cubic GaLi2Pt in F-43m, No. 216
functional: DFT (PBE)
formation energy from the elements: -0.66 eV/atom

monoclinic Ca4Cu3Zn5 in Pm, No. 6
functional: r2SCAN meta-GGA
formation energy from the elements: -0.22 eV/atom

orthorhombic La3Ru2Si3 in Cmcm, No. 63
functional: r2SCAN meta-GGA
formation energy from the elements: -0.75 eV/atom

hexagonal GaIrTi in P63/mmc, No. 194
functional: DFT (PBE)
formation energy from the elements: -0.68 eV/atom

orthorhombic BFeV in Cmcm, No. 63
functional: r2SCAN meta-GGA
formation energy from the elements: -0.56 eV/atom

orthorhombic BaO3Ti in C2221, No. 20
functional: r²SCAN+rVV10
formation energy from the elements: -3.45 eV/atom
measured: BaO3Ti (P4mm): formation enthalpy = -1659.8 kJ/mol (298 K)

orthorhombic CsInP2 in C2221, No. 20
functional: r²SCAN+rVV10
formation energy from the elements: -0.48 eV/atom

Mn2Sb2Te5 in P-3m1
functional: r²SCAN+rVV10
formation energy from the elements: -0.31 eV/atom

chalcostibite CuS2Sb in Pnma, No. 62
functional: HSEsol
formation energy from the elements: -0.30 eV/atom
measured: formation enthalpy = -127 kJ/mol (at 298 K, by electromotive force measurements)

Li2TiO3 in Cc
functional: DFT (PBE)
formation energy from the elements: -2.60 eV/atom
measured: Li2TiO3 (C2/c): formation enthalpy = -1670.7 kJ/mol (298.15 K)

cubic Ir2Si in Fm-3m, No. 225
functional: DFT (PBE)
formation energy from the elements: -0.47 eV/atom

rhombohedral N2Sr4Te in R-3m, No. 166
functional: r²SCAN+rVV10
formation energy from the elements: -0.95 eV/atom

Li13Pd3 in P4/nmm
functional: r2SCAN meta-GGA
formation energy from the elements: -0.20 eV/atom

orthorhombic F5ScSr in Immm, No. 71
functional: r²SCAN+rVV10
formation energy from the elements: -4.23 eV/atom

orthorhombic F6KTa in Cmme, No. 67
functional: r2SCAN meta-GGA
formation energy from the elements: -3.51 eV/atom

tetragonal AgGa2LiTe4 in I-4, No. 82
functional: r2SCAN meta-GGA
formation energy from the elements: -0.54 eV/atom